With PBE+U, we obtain for GeSc2TiO6 (R3) (+2% biaxial strain in the (0001) plane) a theoretical min. direct gap of 2.042 eV. As measured, BP (F-43m) has a Debye temperature of 985 K. Calculations on zinc-blende BP (F-43m) with DFT (LDA) yield a longitudinal sound velocity v<sub>l</sub> (polycrystalline) of 11.45 km/s, a polycrystalline shear wave velocity of 7.426 km/s and a θ<sub>D</sub> from the mean sound velocity of 1080 K. With PBE+U, we obtain for Eu<sub>2</sub>Hg<sub>6</sub>Al<sub>3</sub> (R-3c) a net spin moment of 0.0 μB per atom. With DFT (LDA), we obtain for W3MoO12 (I4mm) (+2% uniaxial strain along [110]) an axial stress under uniaxial loading (tensile positive) of 4.363 GPa. With PET-MAD-S 1.6 (machine-learned potential), we obtain for HfZrO<sub>4</sub> (Pc) (uniaxially strained by +0.5% along [001]) a V/N of 11 A^3/atom. With DFT-PBEsol, we obtain for luzonite-type In<sub>3</sub>GaAs<sub>4</sub> (P-43m) (+3% biaxial strain parallel to (001)) a V/N of 27 A^3/atom. Calculations on Rb<sub>3</sub>Co<sub>2</sub>F<sub>7</sub> (Fmm2) with PBE+U yield an enthalpy of formation of -2.7 eV/atom. Calculations on TaNbO<sub>5</sub> (P2<sub>1</sub>/m) (uniaxially strained by -1.2% along [010]) with DFT-PBE yield a V/N of 14 A^3/atom. Calculations on Hf<sub>2</sub>Y (R-3m) (cell parameters taken from Lu<sub>2</sub>Y) with DFT-PBE yield a density of states N(E) averaged over approximately E<sub>F</sub> ± 0.2 eV of 1.230 states/eV per atom and a Fermi-surface average of v<sub>F</sub> of 2.537 10⁵ m/s. With DFT-PBEsol, we obtain for Sc2InAlN4 (I-4m2) (+0.8% biaxial strain in the (100) plane) (remark: without LO-TO splitting) a highest phonon wavenumber at q = 0 (without LO–TO splitting) of 586 cm⁻¹. With DFT-PBEsol, we obtain for Hf<sub>3</sub>Ti<sub>3</sub>C<sub>4</sub> (P3m1) (at a pressure of 16 GPa) a V/N of 12 A^3/atom. With AM05, we obtain for L12 Ni<sub>3</sub>Ge (at a pressure of 2 GPa) a lowest q = 0 optical phonon frequency ν<sub>opt</sub> (minus sign if imaginary) of 200.3 cm⁻¹. Calculations on hexagonal Laves phase ZrOs<sub>2</sub> (at a pressure of 4.5 GPa) with DFT-PBEsol yield a density of states N(E) averaged over approximately E<sub>F</sub> ± 0.4 eV of 0.885 states/eV per atom. Calculations on Cd<sub>3</sub>ZnS<sub>2</sub>Se<sub>2</sub> (Cm) with DFT (r2SCAN) yield a theoretical energy band gap of 1.4 eV. Calculations on Zr<sub>2</sub>Al<sub>3</sub>C<sub>4</sub> (P6<sub>3</sub>/mmc) with r²SCAN+SOC (remark: doubtful: it includes the strain energy of another functional's geometry) yield an enthalpy of formation of -0.7 eV/atom. Calculations on Sr<sub>2</sub>CoTeO<sub>6</sub> (I4/m) with PW91+U yield a net spin moment of 0.3 μB per atom. With DFT-PBEsol, we obtain for ScInAl<sub>2</sub>N<sub>4</sub> (P3m1) (-3% biaxial strain parallel to (10-10)) a static dielectric constant κ of 11. With DFT-PBEsol, we obtain for In<sub>2</sub>GaAlO<sub>6</sub> (Cm) (remark: doubtful) a hole effective mass (harmonic mean over directions) of 2.086 m_e. With DFT-PBE, we obtain for WRu (P4/mmm) a density of states N(E) averaged over approximately E<sub>F</sub> ± 0.2 eV of 0.990 states/eV per atom and a Fermi-surface average of v<sub>F</sub> of 5.965 10⁵ m/s. In experiments on Fe3Al (Fm-3m), the saturation moment per atom is 1.3 μB. Calculations on Fe3Al (Fm-3m) with DFT (LDA) yield a net spin moment of 1.3 μB per atom. Calculations on Si<sub>2</sub>CGe (Cm) with SevenNet-l3i5 (machine-learned potential) (remark: doubtful: it relaxed to a cell whose proportions differ from the given one's by over 8%) yield an enthalpy of formation of 0.1 eV/atom. Calculations on PbSnNb2O6 (P4/mmm) (+2.4% biaxial strain in the (100) plane) with revPBE yield a density of states N(E) averaged over approximately E<sub>F</sub> ± 0.2 eV of 0.432 states/eV per atom. With DFT-PBEsol, we obtain for HInO<sub>2</sub> (Pmn2<sub>1</sub>) (uniaxially strained by +3% along [001]) (remark: doubtful) a hole effective mass (harmonic mean over directions) of 1.641 m_e. Calculations on a freestanding sheet of AgBP<sub>2</sub>S<sub>6</sub> with DFT-PBEsol yield a CBM effective mass of 0.68 m_e. Calculations on MnFeP<sub>2</sub>S<sub>6</sub> (C2) (uniaxially strained by +1.5% along [010]) with rev-vdW-DF2 yield a density of states N(E) averaged over approximately E<sub>F</sub> ± 0.2 eV of 0.708 states/eV per atom, a spin polarisation of the electronic states near the Fermi level of -5.89 %, a maximum spin magnetic moment on a single atom of 3.905 Bohr magnetons, an energy relative to the unstrained structure of 0.921 meV per atom and an axial stress under uniaxial loading (tensile positive) of 1.130 GPa. In the lab, BaTiO3 (Amm2) shows a volume of 12.87 Å³/atom (diffraction). Calculations on orthorhombic perovskite BaTiO<sub>3</sub> with DFT-PBE yield a V/N of 14 A^3/atom. Calculations on TaMoSSe<sub>3</sub> (P3m1) (-2% biaxial strain parallel to (0001)) with PBE+D3(BJ) yield a unit-cell edge length a of 3.255 Å, a lattice constant c of 12.56 Å, a theoretical density of 7.867 g cm⁻³, a mean NN distance of 2.504 Å, a distance from tantalum to the closest atom in its first coordination shell of 2.444 Å and a longest Ta bond length in the first coordination shell of 2.575 Å. With DFT (r2SCAN), we obtain for ZrTiSi<sub>2</sub> (Pmn2<sub>1</sub>) ((010) in-plane biaxial strain of +2%, no out-of-plane cell relaxation) a density of states N(E) averaged over approximately E<sub>F</sub> ± 0.2 eV of 0.286 states/eV per atom. With PET-OMat-S (machine-learned potential), we obtain for K<sub>5</sub>Sr<sub>2</sub>Bi<sub>3</sub> (I4/mmm) a polycrystalline shear modulus in the Voigt-Reuss-Hill approximation of 8.38 GPa, a Young's modulus E in the Hill approximation of 20.95 GPa, an elastic stiffness coefficient c<sub>11</sub> of 25.52 GPa, an elastic stiffness coefficient c<sub>12</sub> of 9.91 GPa, an elastic stiffness coefficient c<sub>13</sub> of 8.51 GPa and an elastic stiffness coefficient c<sub>33</sub> of 21.67 GPa. When unstrained BN (P63/mmc) is measured, the volume is 9.04 Å³/atom (diffraction). With rev-vdW-DF2, we obtain for hexagonal BN (-1.5% biaxial strain parallel to (0001)) a V/N of 9 A^3/atom. With DFT-PBEsol, we obtain for CdZnTe<sub>2</sub> (R3m) a V/N of 31 A^3/atom. Calculations on Ga<sub>4</sub>TeSe<sub>2</sub>S (P3m1) (P3m1 configuration, 12% heteroatomic pairs) with rev-vdW-DF2 (remark: doubtful: it includes the strain energy of another functional's geometry) yield an energy relative to the P3m1 ordering with 25% unlike pairs of -0.005 meV per atom.